First-principles data

delta-Pd2Al3 (space group P-3m1, trigonal), neutral B_i center, 30-atom cell by TPSS => density of electronic states g(E) within roughly 0.4 eV on either side of the Fermi level 0.261 states/eV per atom
BiSbI6 (space group P312, trigonal), 2D sheet, 1 layer by r2SCAN+D3(BJ) => calculated direct band gap 2.708 eV
In3Ga2Al3PN7 (space group Cm, monoclinic) by r2SCAN meta-GGA (remark: doubtful: it includes the strain energy of another functional's geometry) => E_mix (ref. In3Ga2Al3P8 and In3Ga2Al3N8, both Cm) 80.06 meV atom⁻¹
NbMoS4 (space group C2/m), sheet, 2 layers by PBE+D3(BJ) => WF 6.04 eV
Cd4SeS2Te (space group Pmm2, orthorhombic) by GGA-PBEsol => shear modulus (VRH average) 15.96 GPa, polycrystalline Young's modulus (Hill) 43.57 GPa, maximum zone-centre vibrational frequency of the computational cell 277.8 1/cm, E_mix (ref. Cd4Se3Te and Cd4S3Te, both Pmm2) 5.413 meV atom⁻¹, Poisson's ratio (Voigt–Reuss–Hill average) 0.365, longitudinal wave velocity of the polycrystalline aggregate 3.721 km s⁻¹
Cs4BiNbBr9Cl3 (space group Cm, monoclinic) by GGA-PBE => heat of formation -1.46 eV per atom
Cs2BrCl (space group Fm-3m, cubic) by PBE+D3(BJ) => electron effective mass 0.33 mₑ
Mg3SSe2 (space group P-3m1, trigonal), (10-10) surface, 6.6 Å film by DFT-LDA => calculated direct band gap 0.676 eV
MoCo2B4 (space group Immm) by DFT-LDA => average volume per atom 7.9 Å^3/atom; vs expt.: volume 8.34 Å³/atom (diffraction)
GeSiO4 (space group I41md), (110) surface, 8.6 Å film by GGA-PBEsol => ionisation energy 8.48 eV
YCo2B2 (space group I4/mmm, tetragonal), (101) surface, 13.3 Å film by GGA-PBEsol => WF 4.88 eV
theta-CuGa2, Li_Cu center, 1 in 8 by vdW-DF-C09 => density of electronic states g(E) within roughly 0.4 eV on either side of the Fermi level 0.246 states/eV per atom
GeSb2S2Te2 (space group R3m) by DFT-LDA => electron effective mass 0.18 mₑ
ZnP2O6 (space group C2/c, monoclinic), (001) surface, 4.7 Å film by GGA-PBE => ionisation energy 8.26 eV
Al3InSb4 (space group Pm-3m, cubic) by GGA-PBEsol => average volume per atom 24.3 Å^3/atom
HfZrNiP (space group P2_1/m, monoclinic), (010) surface, 3.6 Å film by GGA-PBEsol (remark: doubtful: it includes the strain energy of another functional's geometry) => surface energy 2.32 J m⁻²
Be3Cu (space group C2/m, monoclinic), (001) surface, 12.8 Å film by DFT-LDA => WF 4.71 eV
TiWC (space group P3m1) by PET-MAD-S 1.6 (machine-learned potential) => heat of formation -0.58 eV per atom
B20 MnSi, (001) surface, 8.9 Å film by r2SCAN meta-GGA => density of electronic states g(E) within roughly 0.2 eV on either side of the Fermi level 0.561 states/eV per atom, electron spin polarization in an energy window around EF 8.46 %, highest spin magnetic moment among all atomic sites 3.210 μB
Ba2CaF6 (space group P-3m1, trigonal) by GGA-PBEsol => heat of formation -3.91 eV per atom
Rb2Sn2Cl5Br (space group Cmmm) by LDA (VWN) => calculated energy band gap 0.59 eV
Ta2W2Ge3Si5 (space group Pm, monoclinic), neutral V_Ge center (next to 2 Ge, 3 Si, 2 Ta and 3 W), 24-atom cell by GGA-PBEsol => density of electronic states g(E) within roughly 0.4 eV on either side of the Fermi level 0.387 states/eV per atom
SnGe (space group Pmma, orthorhombic), (001) surface, 18.5 Å film, hydrogen-capped by GGA-PBEsol (remark: doubtful) => density of electronic states g(E) within roughly 0.2 eV on either side of the Fermi level 0.053 states/eV per atom
GaAlO3 (space group Cm, monoclinic), Ti_Ga center (4-fold site), 1 in 6 by GGA-PBE => net spin magnetization integrated over the cell 0.959 μB, highest spin magnetic moment among all atomic sites 0.963 μB
TaW2C3 (space group P-6m2, hexagonal), (11-20) surface, 4.4 Å film by GGA-PBEsol => surface energy 3.81 J m⁻²
rutile TiO2 (space group P4_2/mnm, tetragonal), (110) surface, 9.7 Å film by r2SCAN meta-GGA => ionisation energy 7.70 eV; vs expt.: ionisation energy 8.2 eV ((110) face)
Ta4SeS (space group P4mm, tetragonal) by GGA-PBEsol => a 3.330 Å, c 9.413 Å
CoPtAl2 (space group P4/mmm, tetragonal) by DFT-LDA => magnetic moment per atom 0.16 μ_B/atom
RhAuPb4 (space group I422), (100) surface, 7.0 Å film by GGA-PBE => WF 3.39 eV
Hf2ZrSe6 (space group C2/m, monoclinic) by PBE+D3(BJ) => heat of formation -1.34 eV per atom
SbTaSe4 (space group Cm, monoclinic), 2D sheet, 3 layers by DFT-LDA => density of electronic states g(E) within roughly 0.2 eV on either side of the Fermi level 0.316 states/eV per atom
wurtzite InN (space group P63mc), (10-10) surface, 9.3 Å film by HSE06 hybrid DFT => calculated energy band gap 0.97 eV; vs expt.: bulk InN (wurtzite, P63mc): band gap 0.69 eV (0 K)